Calculated properties

Li6O2ClBr (P4/mmm, tetragonal), +1.2% [001] uniaxial strain / PBEsol+D3(BJ) (remark: without LO-TO splitting) / highest Γ-point phonon frequency: 605 cm^-1
nickel monoaluminide (NiAl) (R-3m, rhombohedral), initial structure: CuPt type / AM05 / C13: 90.12 GPa / C33: 363.7 GPa / C44: 72.42 GPa / Poisson's ratio (Voigt–Reuss–Hill average): 0.306 / polycrystalline longitudinal sound velocity: 6.587 km/s / polycrystalline transverse sound velocity: 3.480 km/s; vs measured: NiAl (Pm-3m): Poisson's ratio 0.313 (298 K)
Zn3CdSe2Te2 (P-4m2, tetragonal) / MACE-MPA-0 (machine-learned potential) / arithmetic mean of the Voigt and Reuss shear moduli: 18.52 GPa / E_VRH: 49.04 GPa / C11: 76.65 GPa / C12: 22.29 GPa / C13: 39.50 GPa / C33: 62.05 GPa
NbTaN (P3m1, trigonal) / PET-OMAD-S (machine-learned potential) / atomic volume: 13.2 Å³/atom
NbTi2HfO8 (Cmmm, orthorhombic) / GGA-PBE (remark: doubtful: it includes the strain energy of another functional's geometry) / E_form: -3.07 eV per atom
Al2CuIr (P4/mmm, tetragonal) / GGA-PBE / θ_D from elastic constants: 387.7 K
NbTi4N5 (R-3m, rhombohedral), +1.5% [11-20] uniaxial strain / r²SCAN / mean density of states in a window of roughly ±0.2 eV centred on E_F: 0.409 states/eV per atom
NbTiGe4 (F222, orthorhombic) / r²SCAN / E_form: -0.36 eV per atom
CuCo2Ru (Cm, monoclinic), biaxial ε_∥ = -3%, (100) plane / GGA-PBE (remark: doubtful) / strain along the (100) plane normal: 1.900 %
clinopyroxene MgGeO3 (C2/c), +2.4% uniaxial strain along [001] / LDA / electron effective mass: 0.35 m_0
tetragonal hafnia, biaxial ε_∥ = -1.5%, (110) plane / HSE06@PBE / calculated band gap E_g: 6.42 eV; vs measured: unstrained HfO2 (phase not stated): band gap 5.68 eV (approximate value)
CrZrHfN3 (P3m1, trigonal) / r²SCAN (remark: doubtful: it includes the strain energy of another functional's geometry) / E_form: -1.55 eV per atom
Al4Cu3 (C2/m, monoclinic) / GGA-PBE / E_form: -0.14 eV per atom
VTiO3 (R-3, rhombohedral), biaxial ε_∥ = +1%, (11-20) plane / WC / net magnetization: 0.00 μB/atom
V2LiNaSe4 (P2/m, monoclinic), +1.5% [001] uniaxial strain / GGA-PBEsol / mean density of states in a window of roughly ±0.2 eV centred on E_F: 1.006 states/eV per atom / electron spin polarization in an energy window around E_F: 99.34 % / maximum site-projected spin moment: 1.850 μ_B / total energy per atom referenced to zero strain: 0.845 meV per atom / uniaxial normal stress (compression negative): 0.992 GPa
niobium pentachloride (NbCl5) (P21/c, monoclinic) / r²SCAN+D3(BJ) / atomic volume: 29.1 Å³/atom; vs measured: volume 26.72 Å³/atom (diffraction)
Ba4ScSbTa2O12 (P4/mmm), +2% uniaxial strain along [110], other dimensions held / GGA-PBEsol / mean NN distance: 2.187 Å / shortest center-to-vertex distance in the Sc coordination polyhedron: 2.008 Å / largest Sc–ligand distance in the first coordination shell: 2.229 Å
Fe3Pt2 (I4/mmm) / PET-OMat-S (machine-learned potential) / E_form: -0.11 eV per atom
ordered Ta0.5Nb0.5P (Pmm2, orthorhombic) / LDA (remark: doubtful) / mean Fermi velocity ⟨v_F⟩: 3.354 10⁵ m/s
Ge2SbAlTe5 (P3m1), P3m1 order with 30% unlike pairs / r²SCAN / mean density of states in a window of roughly ±0.4 eV centred on E_F: 0.143 states/eV per atom
HfGeSi2O8 (I-4m2, tetragonal), constrained to the HfZrSi2O8 lattice / GGA-PBEsol / electron effective mass: 0.34 m_0
MoAl2O6 (P42/mnm, tetragonal) / HSE / calculated band gap E_g: 2.18 eV
LiFe2ZnAs2 (P4mm) / GGA-PBEsol / E_form: -0.29 eV per atom
Al2GaP2As (P3m1, trigonal) / r²SCAN / calculated E_g (direct): 1.929 eV
TiZnCSe (R3m, rhombohedral) / r²SCAN / electron effective mass: 0.96 m_0
LaKO2 (R-3m, rhombohedral), +3.6% equibiaxial strain in (10-10), other strain components zero / LDA (remark: doubtful) / hole effective mass m_h* harmonically averaged over directions: 1.855 m_0
SnSi2O6 (C2, monoclinic), under an applied pressure of 4 GPa / LDA / lattice parameter a: 8.541 Å / unit-cell edge length b: 4.607 Å / unit cell dimension c: 5.520 Å / density: 4.143 g/cm3 / mean NN distance: 1.650 Å / shortest center-to-vertex distance in the O coordination polyhedron: 1.607 Å
Cs2AgAuCl6 (Fm-3m) / PBEsol+D3(BJ) / mean density of states in a window of roughly ±0.2 eV centred on E_F: 0.227 states/eV per atom
As4P3Br3, sheet, +1.2% uniaxial strain along a shortest lattice vector / HSE06@PBE / calculated E_g (direct): 1.492 eV
Pb4SSe2Te (C2/m, monoclinic), +1% [010] uniaxial strain / GFN1-xTB (tight binding) / total energy per atom referenced to zero strain: 0.516 meV per atom / uniaxial normal stress (compression negative): 0.661 GPa
AuCsO (Cmcm, orthorhombic) / GW (G0W0 from PBE) / calculated band gap E_g: 2.26 eV
bismuth arsenide (BiAs) (F-43m, cubic) / PET-MAD-S 1.6 (machine-learned potential) / atomic volume: 37.0 Å³/atom